DFT results

| Formula | Symmetry | lab value | Method | Volume per atom [A^3/atom] |
|---|---|---|---|---|
| bismuth thorium oxide Bi2ThO5 | R-3m, No. 166 | - | r2SCAN meta-GGA | 15.1 |
| rubidium aluminum silicide RbAlSi | P4/nmm, No. 129 | - | DFT (PBE) | 28.6 |
| LiNO3 | R-3c | - | rev-vdW-DF2 | 9.6 |
| uranium iron silicide U3Fe2Si7 | Cmmm, No. 65 | volume 16.44 Å³/atom (diffraction) | r2SCAN meta-GGA | 16.5 |
| zirconium tin sulfide ZrSnS3 | Pnma, No. 62 | volume 23.63 Å³/atom (295 K, diffraction) | DFT (PBEsol) | 23.1 |
| cesium gold rhodium chloride Cs2AuRhCl6 | P-3m1, No. 164 | - | r2SCAN meta-GGA | 29.7 |
| potassium silver calcium bromide K2Ag3Ca3Br11 | Cm, No. 8 | - | r2SCAN+rVV10 | 30.0 |
| lithium calcium copper phosphide Li3Ca3Cu2P2 | R3m, No. 160 | - | r2SCAN meta-GGA | 19.5 |
| Cu6GaAl | Fm-3m | - | r2SCAN meta-GGA | 12.1 |
| Pt4SiP7 | R3 | - | r2SCAN meta-GGA | 15.8 |
| HfSnP2O8 | C2/c, No. 15 | - | r2SCAN meta-GGA | 15.2 |
| Sc4O4SeS | P-6m2 | - | r2SCAN+rVV10 | 13.8 |
| intermetallic LaPt2Al2 | I4/mmm, No. 139 | - | r2SCAN meta-GGA | 19.7 |
| Ru2P | Pnma | volume 13.09 Å³/atom (diffraction) | r2SCAN meta-GGA | 13.1 |
| SrNaPO4 | C2/m, No. 12 | - | r2SCAN+rVV10 | 13.2 |
| Sc4YCO4 | I4/m, No. 87 | - | r2SCAN meta-GGA | 12.0 |